Compound & Symmetry & Case & lab value & Functional & Remark & Result \\
\hline
Al1 C1 Nb1 Ti1 & P6$_{3}$mc & (11$\bar{2}$0) slab, 7.7 Å film & - & GGA-PBE & - & electronic density of states near the Fermi level (within about 0.2 eV) 0.634 states/eV per atom \\
orthorhombic-I hafnium oxide & - & (001) slab, 10.1 Å film & - & GGA-PBEsol & - & average nearest-neighbor distance ⟨d$_{NN}$⟩ 2.029 Å; separation of the film's two opposite outermost atomic planes 9.266 Å; minimum interatomic distance 1.942 Å \\
ordered Hf$_{2.5}$Ti$_{0.5}$MoN$_{2}$ & C2 & - & - & r²SCAN & - & ΔH$_{f}$ -1.1 eV per atom \\
Cr1 H1 Ti1 & Amm2 & (110) slab, 6.2 Å film & - & GGA-PBE & doubtful & E$_{vac}$ − E$_{F}$ 3.5 eV \\
ordered Cs$_{2}$Hg$_{0.5}$Cd$_{0.5}$Te & R$\bar{3}$m & point defect Cd$_{\mathrm{Hg}}$ (q = 0), under -2% of biaxial strain in the (0001) plane ({111} on the underlying cubic axes), 32-atom cell, from the pure elements & - & LDA & doubtful: it includes the strain energy of another functional's geometry & defect formation enthalpy ΔH$_{f}$ 0.6 eV \\
Ag2 Ba2 Bi1 P1 & P$\bar{6}$m2 & (11$\bar{2}$0) slab, 7.1 Å film & - & GGA-PBEsol & - & average nearest-neighbor distance ⟨d$_{NN}$⟩ 2.820 Å; separation of the film's two opposite outermost atomic planes 5.407 Å; minimum interatomic distance 2.480 Å \\
Al1 As3 Ga2 & Cm & - & - & GGA-PBEsol & - & volume 23 Å^3/atom \\
O4 Ta1 V1 & Cmmm & (100) slab, 9.8 Å film & - & GGA-PBEsol & - & surface energy σ 1.2 J/m2 \\
TaNbGa6 & Cmme & (110) surface, 4.6 Å film & - & GGA-PBE & - & average nearest-neighbor distance ⟨d$_{NN}$⟩ 2.597 Å; separation of the film's two opposite outermost atomic planes 3.184 Å; minimum interatomic distance 2.492 Å \\
ordered AlTe$_{0.5}$Se$_{0.125}$S$_{0.375}$ & - & two-dimensional crystal & - & r²SCAN & doubtful & VBM depth below vacuum 5.3 eV \\
B20 manganese monosilicide & P2$_{1}$3 & (001) slab, 8.9 Å film & - & LDA & - & electronic density of states near the Fermi level (within about 0.2 eV) 0.708 states/eV per atom; spin polarisation of the electronic states near the Fermi level -25.47 %; largest on-site spin moment 2.429 μ_B \\
HfSiO4 & F-43m & (110) surface, 8.7 Å film & - & GGA-PBEsol & - & theoretical minimum direct band gap 0.868 eV \\
ordered Sr$_{0.5}$Ca$_{0.5}$TiO$_{3}$ & I$\bar{4}$2m & - & - & GGA-PBEsol & - & ε$_{∞}$ (isotropic average) 6.359; directionally averaged long-wavelength refractive index 2.522; linear birefringence (e-ray index minus o-ray index) 0.012 \\
Sr3VMnO8 & R3m & - & - & GGA-PBEsol & - & largest on-site spin moment 1.581 μ_B \\
Co3 Si2 & P$\bar{6}$m2 & - & - & r²SCAN+rVV10 & - & electronic density of states near the Fermi level (within about 0.2 eV) 0.627 states/eV per atom; spin polarisation of the electronic states near the Fermi level -26.18 %; largest on-site spin moment 1.059 μ_B \\
Ag1 Au2 Pt3 & C2 & (100) slab, 4.6 Å film & - & r²SCAN & - & E$_{vac}$ − E$_{F}$ 5.4 eV \\
PbSnSSe & P3m1 & (11-20) surface, 8.2 Å film & - & GGA-PBEsol & - & E$_{vac}$ − E$_{CBM}$ 3.9 eV \\
rutile germanium dioxide & - & point defect P$_{\mathrm{O}}$, 1 in 16 & - & BLYP & - & total spin moment m$_{s}$ of the cell 0.969 μ_B; largest on-site spin moment 0.400 μ_B \\
CsCl-type MgPd & - & (110) slab, 11.3 Å film & - & MACE-MPA-0 (machine-learned potential) & - & surface energy σ 1.1 J/m2 \\
beta-gallium(II) sulfide & P6$_{3}$/mmc & two-dimensional crystal, 3 layers & - & PBE+D3(BJ) & - & E$_{vac}$ − E$_{CBM}$ 3.9 eV \\
O8 Pb1 Sn3 & Cmmm & (100) slab, 10.2 Å film & - & GGA-PBEsol & - & surface energy σ 1.1 J/m2 \\
stage-2 LiC$_{12}$ & - & two-dimensional crystal, 1 layer & - & PBE+D4 & - & electronic density of states near the Fermi level (within about 0.2 eV) 0.161 states/eV per atom \\
C1 Ge4 Si5 & R3m & (11$\bar{2}$0) slab, 5.6 Å film & - & GGA-PBEsol & - & electronic density of states near the Fermi level (within about 0.2 eV) 0.327 states/eV per atom \\
sillimanite (Al$_{2}$SiO$_{5}$) & - & - & band gap = 9.1 eV (single crystal, XPS valence edge plus core-level electron energy loss onset) & GGA-PBEsol & - & theoretical largest energy gap near the Fermi level 4.990 eV; theoretical HOMO-LUMO energy gap ΔE$_{HL}$ 4.990 eV \\
HfZr2TiO8 & I-4 & - & - & GGA-PBEsol & doubtful & conduction-band effective mass 2.74 mₑ \\
Hf5Zr & P-6m2 & (11-20) surface, 4.7 Å film & - & PET-MAD-S 1.6 (machine-learned potential) & - & surface energy σ 2.0 J/m2 \\
thallium (Tl) & P6$_{3}$/mmc & (11$\bar{2}$0) slab, 6.9 Å film & Tl (hcp, P63/mmc): work function = 3.7 eV & GGA-PBEsol & - & E$_{vac}$ − E$_{F}$ 3.8 eV \\
Al3 Ga1 In2 N6 & Cm & - & - & GGA-PBEsol & - & unit-cell parameter a 12.03 Å; length of lattice vector b 3.245 Å; cell length c 7.714 Å \\
ordered VAs$_{0.5}$P$_{0.5}$ & Amm2 & - & - & GGA-PBEsol & - & ρ 6.217 g/cc; average nearest-neighbor distance ⟨d$_{NN}$⟩ 2.397 Å; unit-cell parameter a 6.373 Å; length of lattice vector b 9.489 Å; cell length c 5.506 Å; average bond length from P to its 6 closest atoms 2.394 Å \\
Ni3Fe & - & (111) film, about 8 Å thick, with Pd for the outermost Ni & - & r²SCAN & - & E$_{vac}$ − E$_{F}$ 5.1 eV \\
Cu1 O4 Sn3 & P4mm & point defect Bi$_{\mathrm{Cu}}$, 1 in 4 & - & rev-vdW-DF2 & - & ΔE$_{sub}$ -1.3 eV \\
C1 Sc2 Se1 & R$\bar{3}$m & (11$\bar{2}$0) slab, 5.3 Å film & - & GGA-PBE & doubtful: the gap is so narrow that the bands may be crossed or inverted & theoretical minimum direct band gap 0.038 eV \\